Formula; Symmetry; System; Theory; Remark; Result; experiment
Au1 Hf1 Sn1 Zr5; Pmm2; -; PET-OMat-S (machine-learned potential); -; "shear modulus (VRH average) 60.38 GPa; E_Hill 153.0 GPa; maximum zone-centre phonon frequency ω_max of the modelled cell 247.7 cm⁻¹; ΔE_mix vs. Pm-3 Zr₆AuSn and Pm-3 Hf₆AuSn 1.633 meV per atom; ν_VRH 0.267; isotropic aggregate VP 4.553 km s⁻¹"; -
Cu1 In1 S2; R3m; -; PET-OMAD-S (machine-learned potential); -; V/N 21 Å3/atom; Cu1 In1 S2 (I-42d): volume = 21.04 Å³/atom (diffraction)
K1 Rh1 S2; P-3m1; -; HLE17; -; harmonic average of the effective mass of holes over crystal directions 1.627 m0; -
Hg4 S1 Se2 Te1; P-4m2; -; Stillinger-Weber (force field); -; "shear modulus (VRH average) 17.45 GPa; E_Hill 47.02 GPa; second-order elastic constant C11 73.08 GPa; second-order elastic constant C12 35.26 GPa; second-order elastic constant C13 43.58 GPa; second-order elastic constant C33 70.62 GPa"; -
Al1 Ge1 Ti1; P-62m; using the ScAlGe cell parameters; HSE06; -; "D(E) averaged from about 0.2 eV below to about 0.2 eV above EF 0.304 states/eV per atom; spin polarization near EF -18.33 %; largest single-site spin moment (m_max) 0.732 μB"; -
GeTe; Cmcm; -; rVV10; without LO-TO splitting; highest phonon wavenumber at q = 0 (without LO–TO splitting) 232 cm⁻¹; GeTe (rhombohedral, R3m): highest zone-centre phonon = 122 cm⁻¹ (A1 mode, Raman)
ordered Ca₂Sb₀.₅As₀.₅; P4/mmm; -; AM05; -; ΔEf -0.8 eV atom⁻¹; -
ordered GaP₀.₈Sb₀.₂; R3m; P = 4.5 GPa; PBEsol; -; V/N 21 Å3/atom; -
ordered IrIn₀.₅Ga₀.₅; P4/mmm; -; PBEsol; -; "second-order elastic constant C33 285.9 GPa; second-order elastic constant C44 79.95 GPa; ν_VRH 0.339; isotropic aggregate VP 4.560 km s⁻¹; polycrystalline transverse sound velocity 2.252 km s⁻¹; elastic Debye temperature θD 304.3 K"; -
Ga2 La1 Ni4 Y1; P-6m2; -; HSE06; -; V/N 17 Å3/atom; -
Hf1 Pd1 Si2 Zn1; I-4m2; -; r2SCAN; -; electrical resistivity at 300 K 38 μΩ cm; -
ordered Ga₀.₅Al₀.₅N; P4/mmm; (100)-plane biaxial strain: +1%; HSE06; -; computed VBM–CBM gap 2.4 eV; -
Ge2SSe3; P-3m1; -; HISS+SOC; -; computed direct band gap 0.679 eV; -
ordered Mg₀.₆Zn₀.₄Se; I-4m2; +2% uniaxial strain parallel to [110]; TM; doubtful: the cell may not be fully relaxed; computed VBM–CBM gap 2.2 eV; -
S3 Y2; C2/c; -; HSE06; -; computed VBM–CBM gap 2.8 eV; S3 Y2 (monoclinic, P21/m): band gap = 2.58 eV
Al1 As2 Ga2 P1; Cm; -; r2SCAN; -; B0 79 GPa; -